formula & space group & case & experimental value & method & remark & result \\
\hline
Ca$_2$RhZn$_3$ & R-3m & - & - & GGA-PBEsol & - & lowest optical-branch frequency at the BZ center (negative for an imaginary mode) 108.6 cm-1; phonon-limited in-plane resistivity ρ$_{ab}$ at room temperature 20.99 micro-ohm cm; e-ph resistivity at room temperature (I ∥ c) 36.96 micro-ohm cm; electron-phonon coupling strength λ 0.441; mean free path l$_e$ of conduction electrons at room temperature 5.540 nm \\
Hg$_2$AlBiO$_6$ & R3 & - & - & GGA-PBEsol & without LO-TO splitting & maximum zone-center phonon frequency (no LO-TO splitting) 571 cm-1 \\
GaAl$_3$N$_4$ & P3m1 & uniaxial [0001] strain of -1.2% & - & r²SCAN & - & total energy per atom referenced to zero strain 1.789 meV/atom; σ$_{uniaxial}$ (tensile > 0) -4.232 GPa \\
B20 PdGa & - & using the PdAl cell parameters & - & GGA-PBEsol & - & density of states N(E) averaged over approximately E$_F$ ± 0.2 eV 0.263 states/eV per atom \\
BaPt$_2$Zn$_2$ & I4/mmm & at 3 GPa & - & HSE & - & lowest optical-branch frequency at the BZ center (negative for an imaginary mode) 63.55 cm-1 \\
In$_7$As$_4$Sb$_3$ & R3m & - & - & r²SCAN & doubtful; metallic, and in good metals electrons carry most of the heat; the lattice part leaves out scattering by electrons, so may be too high & κ$_L$,c(300 K) 8.726 W/m·K \\
BiGaS$_3$ & P2$_1$/m & - & - & r²SCAN-L & - & harmonic mean of the directional hole effective masses 1.677 m₀ \\
LuInO$_3$ & Imma & - & - & GGA-PBEsol & - & E$_{form}$ -2.5 eV/atom \\
GeSi5C2 & Pmm2 & +3.6% uniaxial strain along [100] & - & GFN1-xTB (tight binding) & - & atomic volume 16 Å³/atom \\
Hf$_2$MnPd & Fm-3m & - & - & PET-OMat-S (machine-learned potential) & - & lowest optical-branch frequency at the BZ center (negative for an imaginary mode) 142.6 cm-1 \\
MgZrAuAg & F-43m & - & - & PET-OMat-S (machine-learned potential) & - & E$_{form}$ -0.4 eV/atom \\
Ta$_2$S$_5$ & Cmmm & - & - & SCAN+rVV10 & - & density of states N(E) averaged over approximately E$_F$ ± 0.2 eV 0.497 states/eV per atom \\
CoAlGe & P4/nmm & -1% biaxial strain in the (110) plane & - & PET-OMat-S (machine-learned potential) & without LO-TO splitting & maximum zone-center phonon frequency (no LO-TO splitting) 360 cm-1 \\
W$_2$RuNi & P4/mmm & - & - & GGA-PBEsol & - & K$_0$ 309 GPa \\
BaCa$_2$P$_2$ & P-3m1 & - & - & GGA-PBEsol & without LO-TO splitting & maximum zone-center phonon frequency (no LO-TO splitting) 247 cm-1 \\
rhombohedral potassium niobate & - & uniaxial [1-100] strain of -1.5% & unstrained KNbO3 (P4mm): volume = 12.98 Å³/atom (diffraction) & TM & - & atomic volume 13 Å³/atom \\